{"formula": "Nb2 O5", "sg": "C2/m, monoclinic", "observed": "Nb2 O5 (orthorhombic T-phase, Pbam): band gap = 3.42 eV (powder, UV-vis spectroscopy)", "xc": "HSE03", "calculated smallest direct gap [eV]": 3.892}
{"formula": "O4 Pb1 S1", "sg": "Pmn2₁, orthorhombic", "xc": "HSE03", "calculated smallest direct gap [eV]": 5.378}